Calculated properties

crystal, symmetry, method, result, experimental value
rhombohedral Ca3EuBr8, R-3m, r²SCAN+rVV10 shifted to the HSE06 gap, ordinary refractive index at 589 nm 1.79; refractive index for 589 nm light polarised parallel to the c-axis 1.72, -
triclinic LiTaTe3O12, P1, r²SCAN shifted to the HSE06 gap, refractive index for 589 nm light polarised at an angle of 32° to the a-axis 2.08; principal index of refraction at λ = 589 nm with vibration direction 43° from c 2.09; RI at 589 nm (vibration direction 41° from b) 2.11, -
monoclinic (HCl)2(SeCl4), C2/c, r²SCAN+rVV10 shifted to the HSE06 gap, refractive index along the b axis at 589 nm 2.06; refractive index for 589 nm light polarised at an angle of 12° to the a-axis 2.06; principal index of refraction at λ = 589 nm with vibration direction 25° from c 2.28, -
Li4ZrIrO6, C2, r²SCAN shifted to the HSE06 gap, RI at 589 nm (vibration direction 9° from b) 2.13; principal index of refraction at λ = 589 nm with vibration direction 53° from c 2.14; refractive index for 589 nm light polarised at an angle of 35° to the a-axis 2.38, -
triclinic CuCd2(AsO4)2, P-1, r²SCAN shifted to the HSE06 gap, principal index of refraction at λ = 589 nm with vibration direction 27° from c 1.76; RI at 589 nm (vibration direction 32° from b) 1.85; refractive index for 589 nm light polarised at an angle of 59° to the a-axis 1.88, -
monoclinic C10H10N2NiS8, P2_1/c, r²SCAN+rVV10 shifted to the HSE06 gap, "refractive index along the b axis at 589 nm 1.88; RI (λ = 589 nm, ⊥ ab plane) 1.91; refractive index along the a axis at 589 nm 2.45", -
rhombohedral CdAlSbS, R3m, r²SCAN+rVV10 shifted to the HSE06 gap, ordinary refractive index at 589 nm 2.98; refractive index for 589 nm light polarised parallel to the c-axis 3.10, -
orthorhombic Pb5Zr3Ti2O15 (PZT 60/40), Cmm2, r²SCAN shifted to the HSE06 gap, refractive index along the a axis at 589 nm 2.40; refractive index along the b axis at 589 nm 2.40; refractive index for 589 nm light polarised parallel to the c-axis 2.39, "PbZr0.6Ti0.4O3 (alloy, R3m): refractive index 2.45 (film, at 800 nm, ellipsometry)"
hexagonal C8H4F6N4Zn, P6_4, r²SCAN+rVV10 shifted to the HSE06 gap, ordinary refractive index at 589 nm 1.63; refractive index for 589 nm light polarised parallel to the c-axis 1.62, -
triclinic Ba4Co3NbO12, P1, r²SCAN+U shifted to the HSE06 gap, RI at 589 nm (vibration direction 48° from b) 2.44; refractive index for 589 nm light polarised at an angle of 16° to the a-axis 2.47; principal index of refraction at λ = 589 nm with vibration direction 5° from c 2.63, -
trigonal Gd2GeCl2, P-3m1, r²SCAN+rVV10 shifted to the HSE06 gap, ordinary refractive index at 589 nm 2.06; refractive index for 589 nm light polarised parallel to the c-axis 3.24, -
trigonal Sr2Zn2O2TeS, P3m1, r²SCAN shifted to the HSE06 gap with spin–orbit coupling, ordinary refractive index at 589 nm 2.40; refractive index for 589 nm light polarised parallel to the c-axis 2.19, -
InClF2, P42/mnm, r²SCAN shifted to the HSE06 gap, ordinary refractive index at 589 nm 1.66; refractive index for 589 nm light polarised parallel to the c-axis 1.72, -
orthorhombic AgPb2PaS5, Cmc2_1, r²SCAN+rVV10 shifted to the HSE06 gap, refractive index along the a axis at 589 nm 3.26; refractive index along the b axis at 589 nm 3.26; refractive index for 589 nm light polarised parallel to the c-axis 2.98, -
rhombohedral Bi2NiTiO6, R3, r²SCAN+U shifted to the HSE06 gap, ordinary refractive index at 589 nm 2.59; refractive index for 589 nm light polarised parallel to the c-axis 2.47, -
triclinic C8H7CoN3O2S2, P-1, r²SCAN+rVV10 shifted to the HSE06 gap, refractive index for 589 nm light polarised at an angle of 33° to the a-axis 1.68; principal index of refraction at λ = 589 nm with vibration direction 9° from c 1.76; RI at 589 nm (vibration direction 42° from b) 2.05, -
rhombohedral Fr4CdBi2, R-3m, r²SCAN shifted to the HSE06 gap with spin–orbit coupling, ordinary refractive index at 589 nm 2.77; refractive index for 589 nm light polarised parallel to the c-axis 3.90, -
monoclinic Na3CrNp2S6, C2/m, r²SCAN shifted to the HSE06 gap, RI at 589 nm (vibration direction 3° from b) 1.54; refractive index for 589 nm light polarised at an angle of 5° to the a-axis 1.83; refractive index at 589 nm for light polarized nearly perpendicular to the ab plane 2.26, -
RbMgSbS3, P21/m, r²SCAN+rVV10 shifted to the HSE06 gap, principal index of refraction at λ = 589 nm with vibration direction 12° from c 2.21; refractive index for 589 nm light polarised at an angle of 24° to the a-axis 2.64; refractive index along the b axis at 589 nm 2.78, -
RbPmMgBr6, P-31c, r²SCAN+rVV10 shifted to the HSE06 gap, ordinary refractive index at 589 nm 1.79; refractive index for 589 nm light polarised parallel to the c-axis 1.76, -
orthorhombic La2NCl3, Ibam, r²SCAN shifted to the HSE06 gap, refractive index along the a axis at 589 nm 2.07; refractive index along the b axis at 589 nm 2.07; refractive index for 589 nm light polarised parallel to the c-axis 2.11, -
rhombohedral RbTl2In3F12, R-3m, r²SCAN shifted to the HSE06 gap, ordinary refractive index at 589 nm 1.57; refractive index for 589 nm light polarised parallel to the c-axis 1.61, -
C18H14O2S2, P-1, r²SCAN+rVV10 shifted to the HSE06 gap, refractive index at 589 nm nearly normal to the ac plane 0.64; refractive index for 589 nm light polarised at an angle of 26° to the a-axis 1.50; principal index of refraction at λ = 589 nm with vibration direction 27° from c 2.10, -
monoclinic NaLiBa2Cl6, P2_1/c, r²SCAN+rVV10 shifted to the HSE06 gap, refractive index for 589 nm light polarised at an angle of 3° to the a-axis 1.75; refractive index at 589 nm for light polarized nearly perpendicular to the ab plane 1.75; refractive index along the b axis at 589 nm 1.76, -